DFT results

According to r2SCAN-L, AgCu3LuMg (R3m, No. 160) has a volume of 16.3 Å³/atom.

According to HSE06 hybrid DFT, BaIn4S4Se4Sr (C222, No. 21) (at 4 GPa) has a lowest optical phonon at the zone centre (negative if imaginary) of 39.44 cm⁻¹.

At the DFT-LDA level, fluorite titania (Fm-3m, No. 225) shows a formation energy of -3.19 eV/atom. In experiments on TiO2 (phase not stated), the formation enthalpy is -3.15 eV/atom (rhombic form).

According to N12, CuGeZr2 (P4/mmm, No. 123) has a volume of 17.4 Å³/atom.

At the RPA@r2SCAN level, C4V3Zr (Pm-3m, No. 221) (remark: doubtful: it includes the strain energy of another functional's geometry) shows a formation energy of -0.44 eV/atom.

According to DFT-LDA, NPdV2 (P63/mmc, No. 194) has a density of states within about 0.2 eV of the Fermi level of 0.656 states/eV per atom.

At the rVV10 level, PdPtSn2S8 (P-1) (+1.2% biaxial strain in the (100) plane) shows an energy relative to the unstrained cell of 2.998 meV/atom and a mean in-plane stress, positive in tension of 1.841 GPa.

At the HSE06 hybrid DFT level, BrCl3Cs2I2Pb2 (Amm2, No. 38) (remark: without LO-TO splitting) shows a highest zone-center phonon frequency of 213 cm-1.

According to PET-MAD-S 1.6+D3(BJ) (machine-learned potential), O4Ra3S2Sr3 (P-1, No. 2) (remark: doubtful: the cell and its end members may not have kept one structure) has an energy of mixing from RaSrS2 and RaSrO2 in the R-3m structure of 71.83 meV/atom.

At the revTPSS level, MgYZn (P-62m, No. 189) shows a density of states within about 0.2 eV of the Fermi level of 1.012 states/eV per atom.

At the SevenNet-0 (machine-learned potential) level, ZnS (P63mc) (+3% biaxial strain in the (0001) plane) shows a volume of 21.1 Å³/atom. As measured, unstrained ZnS (16-layer polytype, P63mc) has a volume of 19.78 Å³/atom (diffraction).

According to HSE06 hybrid DFT, Ni2RhSn (P4/mmm, No. 123) has a lowest optical phonon at the zone centre (negative if imaginary) of 133.2 cm⁻¹.

According to r2SCANh, Mg2Mn3STe4 (R3m, No. 160) (remark: not the ground state) has a volume of 30.7 Å³/atom.

At the LAK level, caesium nitrite (Amm2, No. 38) shows a volume of 20.0 Å³/atom.

At the HSE06 hybrid DFT level, Ge3SiVW (Cm, No. 8) shows a density of states within about 0.2 eV of the Fermi level of 0.288 states/eV per atom.

According to HSE06 hybrid DFT, Si7Sn (P3m1, No. 156) (-1.6% uniaxial strain along [1-100]) has a calculated band gap of 0.00 eV.

At the rev-vdW-DF2 level, BrHHfTe (R3m, No. 160) shows a hole mass (harmonic mean over directions) of 0.730 m_e, a shear modulus (Hill average) of 24.40 GPa, a Young's modulus (Hill average) of 61.02 GPa, an elastic constant C11 of 137.7 GPa and an elastic constant C12 of 38.16 GPa.

According to rev-vdW-DF2, CuPd2V (P4/mmm, No. 123) has a density of states within about 0.2 eV of the Fermi level of 0.872 states/eV per atom and a mean Fermi velocity of 3.528 10⁵ m/s.

At the vdW-DF3-opt2 level, Ba3HfO9Zr2 (P-3m1, No. 164) shows a volume of 14.8 Å³/atom.

According to r2SCAN+SOC, Zr2IrPtCu2Al2 (P-4m2) has a density of states within about 0.2 eV of the Fermi level of 0.538 states/eV per atom.

At the PET-MAD-S 1.6+D3(BJ) (machine-learned potential) level, chalcopyrite ZnSiP2 (I-42d) shows a volume of 18.6 Å³/atom.

At the SevenNet-0 (machine-learned potential) level, Ba2H2O2ClBr (P3m1) (on the lattice of Sr2H2O2ClBr) (remark: without LO-TO splitting) shows a highest zone-center phonon frequency of 3705 cm-1.

At the r2SCAN meta-GGA level, CdSe2TeZn2 (P3m1, No. 156) shows a formation energy of -0.66 eV/atom.

At the r2SCAN meta-GGA level, Ga2LaSc2 (I4/mmm, No. 139) (remark: without LO-TO splitting) shows a highest zone-center phonon frequency of 231 cm-1.

According to r2SCAN meta-GGA, Y2VPO8 (I-4m2) (remark: without LO-TO splitting) has a highest zone-center phonon frequency of 1031 cm-1.

At the HSE06 hybrid DFT level, K2S2Te (Cmc21, No. 36) shows a density of 2.966 g/cm³, a mean distance to the nearest neighbour of 2.771 Å, a lattice constant a of 7.605 Å, a lattice constant b of 10.41 Å, a lattice constant c of 7.636 Å and a mean distance from the K site to its 9 nearest neighbours of 3.473 Å.

At the r2SCAN+rVV10 level, titanium(IV) telluride (I4/mmm, No. 139) (remark: without LO-TO splitting) shows a highest zone-center phonon frequency of 198 cm-1.

According to r2SCAN meta-GGA, Al2In3N2P3 (R3m, No. 160) (+1.2% uniaxial strain along [1-100]) (remark: without LO-TO splitting) has a highest zone-center phonon frequency of 705 cm-1.

According to SG4, MgN2Rh2Zn (P4/mmm, No. 123) has a lowest optical phonon at the zone centre (negative if imaginary) of 21.30 cm⁻¹.

At the DFT (PBEsol) level, CuHfRhSi2 (F222, No. 22) shows a density of states within about 0.4 eV of the Fermi level of 0.435 states/eV per atom and a highest zone-centre vibration of the computed cell of 533.3 cm⁻¹.

At the DFT (PBEsol) level, GeN2Na2 (I4/mmm, No. 139) (+0.75% biaxial strain in the (100) plane) shows a volume of 16.4 Å³/atom.

At the B1WC level, Hg3Se4Te2Zn3 (Cm, No. 8) (at 1.5 GPa) shows a calculated smallest direct gap of 0.746 eV.